Computed values

Experiment gives unstrained CuI (marshite, F-43m) a density of 5.63 g/cm³. Experiment gives unstrained CuI (sphalerite, F-43m) a = 6.043 Å (298 K). When γ-CuI in F-43m (-2% biaxial strain in the (111) plane) is calculated with DFT (PBE), the unit-cell edge length a is 6.061 Å, the density ρ is 5.687 g/cm^3, the mean nearest-neighbour distance is 2.624 Å, the minimum first-shell coordination distance d<sub>min</sub> of I is 2.624 Å, the distance from iodine to the furthest atom in its first coordination sphere is 2.629 Å and the perpendicular strain ε<sub>⊥</sub> along the (111) normal is 1.569 %.
We ran r2SCAN meta-GGA on VNbCN in P3m1 (+1.5% biaxial strain in the (0001) plane) and found that its unit-cell edge length a is 2.983 Å, its c-axis lattice parameter is 5.235 Å, its density ρ is 6.990 g/cm^3, its mean nearest-neighbour distance is 2.133 Å, its minimum first-shell coordination distance d<sub>min</sub> of C is 2.095 Å and its distance from carbon to the furthest atom in its first coordination sphere is 2.194 Å.
We ran DFT (PBE) on Cr<sub>2</sub>IrC<sub>2</sub> in Immm and found that its unit-cell edge length a is 2.738 Å, its lattice parameter b is 7.463 Å and its c-axis lattice parameter is 9.870 Å.
We ran DFT (PBEsol) on SnMgO<sub>2</sub> in P2<sub>1</sub>/m (-1% isotropic strain within the (001) plane) and found that its unit-cell edge length a is 4.930 Å, its lattice parameter b is 3.481 Å, its c-axis lattice parameter is 7.498 Å, its density ρ is 4.634 g/cm^3, its mean nearest-neighbour distance is 2.035 Å and its minimum first-shell coordination distance d<sub>min</sub> of Sn is 2.134 Å.
When Li<sub>4</sub>Au<sub>2</sub>GaPb in R3m is calculated with DFT (PBE), the unit-cell edge length a is 4.549 Å, the c-axis lattice parameter is 22.84 Å, the density ρ is 8.502 g/cm^3 and the mean nearest-neighbour distance is 2.695 Å.
When HfTiSe<sub>4</sub> in C2/m (-2.25% isotropic strain within the (001) plane) is calculated with PBE+D3(BJ), the unit-cell edge length a is 13.15 Å, the lattice parameter b is 3.523 Å, the c-axis lattice parameter is 6.281 Å, the density ρ is 6.908 g/cm^3, the mean nearest-neighbour distance is 2.574 Å and the minimum first-shell coordination distance d<sub>min</sub> of Hf is 2.630 Å.
Measurements on NbSb2 (C2/m) find a = 10.233, b = 3.63, c = 8.329 Å (powder X-ray diffraction, on the paper's own axes). Measurements on unstrained NbSb2 (monoclinic, C2/m) find a density of 8.22 g/cm³. We ran r2SCAN meta-GGA on NbSb<sub>2</sub> in C2/m (-2.4% isotropic strain within the (010) plane) and found that its unit-cell edge length a is 10.04 Å, its lattice parameter b is 3.747 Å, its c-axis lattice parameter is 8.195 Å, its density ρ is 8.378 g/cm^3, its mean nearest-neighbour distance is 2.832 Å and its minimum first-shell coordination distance d<sub>min</sub> of Sb is 2.759 Å.
We ran DFT (PBE) on Ca<sub>2</sub>TiNbO<sub>6</sub> in P4/mmm and found that its unit-cell edge length a is 3.958 Å, its c-axis lattice parameter is 7.921 Å, its density ρ is 4.240 g/cm^3 and its mean nearest-neighbour distance is 2.110 Å.
When B<sub>2</sub>NAs in P-4m2 (-0.5% isotropic strain within the (110) plane) is calculated with r2SCAN meta-GGA, the unit-cell edge length a is 2.987 Å, the c-axis lattice parameter is 4.258 Å, the density ρ is 4.831 g/cm^3, the mean nearest-neighbour distance is 1.779 Å, the minimum first-shell coordination distance d<sub>min</sub> of As is 1.971 Å and the distance from arsenic to the furthest atom in its first coordination sphere is 1.971 Å.
We ran r2SCAN meta-GGA on Cd<sub>6</sub>SSe<sub>3</sub>Te<sub>2</sub> in P3m1 and found that its unit-cell edge length a is 4.410 Å, its c-axis lattice parameter is 21.62 Å, its density ρ is 5.467 g/cm^3 and its mean nearest-neighbour distance is 2.663 Å.
When TiPtNi<sub>2</sub>Si<sub>4</sub> in Pm (+0.8% isotropic strain within the (001) plane) is calculated with DFT (PBE), the unit-cell edge length a is 5.470 Å, the lattice parameter b is 3.763 Å, the c-axis lattice parameter is 5.690 Å, the density ρ is 6.962 g/cm^3, the mean nearest-neighbour distance is 2.366 Å and the minimum first-shell coordination distance d<sub>min</sub> of Ni is 2.287 Å.
We ran DFT-LDA on Mg5Zn3Se6Te2 in P1 (P1 order with 58% unlike pairs) and found that its unit-cell edge length a is 7.953 Å, its lattice parameter b is 7.967 Å, its c-axis lattice parameter is 8.335 Å, its density ρ is 4.261 g/cm^3 and its mean nearest-neighbour distance is 2.485 Å.
When Fe<sub>4</sub>Ni<sub>8</sub>As<sub>5</sub> in C2/m is calculated with DFT (PBE), the unit-cell edge length a is 12.81 Å, the lattice parameter b is 5.138 Å, the c-axis lattice parameter is 8.999 Å and the interaxial angle β in the conventional cell is 134.4 deg.
When CaCo2Si3 in P6/mmm is calculated with DFT (PBE), the unit-cell edge length a is 8.812 Å and the c-axis lattice parameter is 3.772 Å.
We ran DFT (PBE) on In<sub>6</sub>SbAs<sub>2</sub>P<sub>3</sub> in P31m (+2% isotropic strain within the (0001) plane) and found that its unit-cell edge length a is 7.657 Å, its c-axis lattice parameter is 7.071 Å, its density ρ is 4.873 g/cm^3, its mean nearest-neighbour distance is 2.647 Å, its minimum first-shell coordination distance d<sub>min</sub> of As is 2.670 Å and its distance from arsenic to the furthest atom in its first coordination sphere is 2.702 Å.
We ran r2SCAN meta-GGA on Ti<sub>5</sub>SiN<sub>8</sub> in F-43m and found that its unit-cell edge length a is 8.354 Å, its density ρ is 4.324 g/cm^3, its mean nearest-neighbour distance is 1.907 Å, its minimum first-shell coordination distance d<sub>min</sub> of Ti is 1.924 Å and its distance from titanium to the furthest atom in its first coordination sphere is 2.096 Å.
When GaB<sub>5</sub>N<sub>3</sub>P<sub>3</sub> in P3m1 is calculated with r2SCAN+D3(BJ), the unit-cell edge length a is 2.778 Å, the c-axis lattice parameter is 17.49 Å, the density ρ is 3.675 g/cm^3, the mean nearest-neighbour distance is 1.738 Å, the minimum first-shell coordination distance d<sub>min</sub> of B is 1.550 Å and the distance from boron to the furthest atom in its first coordination sphere is 1.899 Å.
We ran PBE+D3(BJ) on ZnSiN2 in R3m and found that its unit-cell edge length a is 3.060 Å, its c-axis lattice parameter is 15.56 Å, its density ρ is 4.797 g/cm^3 and its mean nearest-neighbour distance is 1.779 Å.
When Ba2ZrTaO6 in P4/mmm is calculated with DFT (PBE), the unit-cell edge length a is 4.172 Å, the c-axis lattice parameter is 8.375 Å, the density ρ is 7.323 g/cm^3, the mean nearest-neighbour distance is 2.243 Å, the minimum first-shell coordination distance d<sub>min</sub> of O is 2.031 Å and the distance from oxygen to the furthest atom in its first coordination sphere is 2.156 Å.
We ran DFT (PBE) on La<sub>2</sub>ScAlO<sub>6</sub> in R-3 (+0.8% isotropic strain within the (0001) plane) and found that its unit-cell edge length a is 5.662 Å, its c-axis lattice parameter is 13.47 Å, its density ρ is 5.937 g/cm^3, its mean nearest-neighbour distance is 2.058 Å, its minimum first-shell coordination distance d<sub>min</sub> of O is 1.946 Å and its distance from oxygen to the furthest atom in its first coordination sphere is 2.102 Å.
When Mg<sub>2</sub>SnGeN<sub>4</sub> in Pc is calculated with DFT (PBEsol), the unit-cell edge length a is 5.330 Å, the lattice parameter b is 5.713 Å, the c-axis lattice parameter is 8.582 Å, the density ρ is 4.791 g/cm^3, the mean nearest-neighbour distance is 1.942 Å and the interaxial angle β in the conventional cell is 128.3 deg.
Measurements on YNbO4 (C2/c) find a density of 5.52 g/cm³. When YNbO<sub>4</sub> in P-4m2 is calculated with DFT (PBEsol), the unit-cell edge length a is 3.556 Å, the c-axis lattice parameter is 5.349 Å, the density ρ is 6.034 g/cm^3, the mean nearest-neighbour distance is 2.089 Å, the minimum first-shell coordination distance d<sub>min</sub> of O is 2.013 Å and the distance from oxygen to the furthest atom in its first coordination sphere is 2.563 Å.
We ran DFT (PBE) on GdHgPb in P6<sub>3</sub>/mmc and found that its unit-cell edge length a is 5.207 Å, its c-axis lattice parameter is 7.025 Å, its density ρ is 11.38 g/cm^3 and its mean nearest-neighbour distance is 3.165 Å.
We ran PBE+D3(BJ) on W<sub>4</sub>SeTe<sub>7</sub> in Pm (+3% isotropic strain within the (001) plane) and found that its unit-cell edge length a is 6.384 Å, its lattice parameter b is 3.565 Å, its c-axis lattice parameter is 13.10 Å, its density ρ is 9.515 g/cm^3, its mean nearest-neighbour distance is 2.733 Å and its minimum first-shell coordination distance d<sub>min</sub> of Se is 2.660 Å.